First-principles data

Calculations on kagome iron germanide (uniaxial strain ∥ [1-100]: -3.6%, transverse dimensions constant) with HSE06 hybrid DFT yield a calculated Eg of 0.00 eV. Measurements on unstrained FeGe (hexagonal kagome (CoSn type), P6/mmm) find a band gap of 0 eV (metallic, no gap).

With revTPSS, we obtain for Sn3Ge4C in P3m1 (+2% uniaxial strain along [0001], other dimensions held) a calculated Eg of 0.00 eV.

With HSE06 hybrid DFT, we obtain for tetragonal CdMgSn in P4/nmm a calculated Eg of 0.00 eV.

With rVV10, we obtain for CrIrSe in Cmcm a calculated Eg of 0.00 eV.

With HSEsol, we obtain for orthorhombic Ag6Ba2PbSn in Amm2 a calculated Eg of 0.00 eV.

Calculations on ScHfNbO6 in P-31c with HSE06 hybrid DFT yield a calculated Eg of 4.69 eV.

With HSE06 hybrid DFT, we obtain for hexagonal tricopper silicide in P6_3/mmc a calculated Eg of 0.00 eV.

Calculations on hexagonal CN2O2Y2 in P6_3/mmc (under uniaxial strain of +0.75% in the [0001] direction) with DD-r2SCANH yield a calculated Eg of 6.21 eV.

With HSE06 hybrid DFT, we obtain for vanadium aluminum carbide MAX phase (under uniaxial strain of -3% in the [11-20] direction) a calculated Eg of 0.00 eV. In the lab, unstrained V2AlC (MAX phase, P63/mmc) shows a band gap of 0 eV (a metal, no gap).

Calculations on cubic CuMgTiZn in F-43m (+3% equibiaxial strain in (110)) with HSE06 hybrid DFT yield a calculated Eg of 0.00 eV.

With optB88-vdW, we obtain for In3NAs2 in P3m1 (+3% uniaxial strain along [0001], other dimensions held) a calculated Eg of 0.00 eV.

With TASK, we obtain for CuCd2AlS4 in I-4 (on the lattice of CuHg2AlS4) a calculated Eg of 2.02 eV.

Calculations on HgGaSeI in P3m1 with DSH yield a calculated Eg of 1.91 eV.

With HSE06 hybrid DFT, we obtain for CsKCd2Cl4Br2 in I4/mmm a calculated Eg of 2.61 eV.

Calculations on rhombohedral CuLa in R-3m with rSCAN yield a calculated Eg of 0.00 eV.

With HSE06 hybrid DFT, we obtain for cubic InRu2Ta in Fm-3m (remark: doubtful) a calculated Eg of 0.43 eV.

Calculations on rhombohedral As6Ba2Ca3Sr in R32 with SCAN yield a calculated Eg of 0.16 eV.

With HSE06+D3(BJ), we obtain for trigonal Hf2SSeTe2 in P3m1 a calculated Eg of 0.00 eV.

Calculations on monoclinic MoSTe in Cm with HSE06+D3(BJ) yield a calculated Eg of 1.06 eV.

Calculations on orthorhombic CuSr2 in Pnnm (at the lattice parameters of Sr2Au) with WC yield a calculated Eg of 0.00 eV.

Calculations on cubic BaHgNaSb in F-43m with HSEsol yield a calculated Eg of 1.19 eV.

With ωB97X, we obtain for gallium(III) arsenide (-1% equibiaxial strain in (110)) a calculated Eg of 5.58 eV. In experiments on unstrained GaAs (sphalerite, F-43m), the band gap is 1.43 eV (at Γ).

Calculations on monoclinic As4Ba3CaP4 in Cm with HSE06 hybrid DFT yield a calculated Eg of 0.00 eV.

With DD-RSH-CAM, we obtain for rhombohedral S2Se4Zr3 in R3 (under uniaxial strain of +2% in the [0001] direction) a calculated Eg of 1.33 eV.